First-principles data

- I8BrCl3 in P1: PET-OMat-S+D3(BJ) (machine-learned potential) atomic volume 37.7 A^3/atom
- MgZn5O6 in P-3m1, +0.5% uniaxial strain along [0001]: rigid-ion Morse (force field) atomic volume 9.2 A^3/atom
- Sr4As2BrI in R-3m: LAK (remark: doubtful: it includes the strain energy of another functional's geometry) ΔEf -1.76 eV per atom
- CuHg2GaSe3S in Cm: HSE06 calculated bandgap 0.65 eV
- CaCoS2O8 in C2/m: B3LYP calculated bandgap 4.71 eV
- HgInAsSe in Cm: r2SCAN atomic volume 29.0 A^3/atom
- Ir3Ru in P4/mmm: SevenNet-0 (machine-learned potential) atomic volume 14.4 A^3/atom
- SnTe in Pnma: PBEsol atomic volume 30.1 A^3/atom [measured: SnTe (Fm-3m): volume 31.55 Å³/atom (diffraction)]
- CaCu2Al in P63/mmc: WC ΔEf -0.25 eV per atom
- BaPd2Sn2 in C2/m: HSEsol DOS within ~0.2 eV of EF 0.444 states/eV per atom
- Sc2Se3 in P21/m: PBEsol (remark: doubtful) conduction-band effective mass 0.68 m_e
- PbGeSi in C2/m: vdW-DF-cx (remark: doubtful: it includes the strain energy of another functional's geometry) ΔEf 0.26 eV per atom
- Cd2SiO4 in I4/mmm: HSE06 (remark: without LO-TO splitting) highest phonon wavenumber at q = 0 (without LO–TO splitting) 788 cm-1
- NbTaCN in P31m: PBEsol DOS within ~0.4 eV of EF 0.381 states/eV per atom, Voigt–Reuss–Hill shear modulus 146.6 GPa, Young's modulus (Voigt–Reuss–Hill average) 376.3 GPa, elastic stiffness constant C11 455.4 GPa, elastic stiffness constant C12 225.8 GPa, elastic stiffness constant C13 155.3 GPa
- alpha-B in R-3m, -0.75% uniaxial strain along [11-20]: PBEsol calculated bandgap 1.28 eV [measured: unstrained B (phase not stated): band gap 1.5 eV (0 K)]
- CsCaI3 in Cmcm: LAK (remark: doubtful: it includes the strain energy of another functional's geometry) ΔEf -1.98 eV per atom